Calculated properties

compound  symmetry  system  functional  remark  result  experimental value
Mg2ZnO3  P-6m2  +0.5% biaxial strain in the (0001) plane  DFT-LDA  -  electron effective mass 0.29 m0  -
AsI3  P63, #173  constrained to the PI3 lattice  DFT-LDA  -  calculated smallest valence-to-conduction band gap at the same k-point 1.387 eV  -
CoAl7  Pmmm, #47  +1.5% biaxial strain in (001), no Poisson relaxation  DFT (PBEsol)  -  density of states N(E) averaged over approximately E_F ± 0.2 eV 0.370 states/eV per atom; strain energy 5.055 meV per atom; mean in-plane stress σ_∥ (positive = tensile) 3.489 GPa  -
Mg4S2SeTe  P3m1, #156  (0001)-plane biaxial strain: -4.5%  DFT (PBE)  doubtful  mean high-frequency relative permittivity 4.774; static refractive index n(0) averaged over directions 2.185  -
ringwoodite (Mg2SiO4)  -  -  DFT (PBE)  without LO-TO splitting  ω_max(Γ) 791 cm^-1  highest zone-centre phonon = 834 cm⁻¹ (Raman)
TiSnSe4  P3m1, #156  (0001)-plane biaxial strain: -1%  PBE+D3(BJ)  -  cell length a 3.639 Å; c-axis length 12.14 Å; mass per unit volume 5.755 g/cm3; mean distance to the closest neighbouring atom 2.627 Å; minimum first-shell distance around Se 2.574 Å; distance from selenium to the furthest atom in its first coordination sphere 2.680 Å  -
IrCoCu4Al6  P2/m, #10  P = 12 GPa  DFT (PBE)  -  density of states N(E) averaged over approximately E_F ± 0.4 eV 0.330 states/eV per atom  -
BC2P  P2221  -3.6% uniaxial strain along [100], other dimensions held  DFT (PBE)  -  calculated smallest valence-to-conduction band gap at the same k-point 0.849 eV  -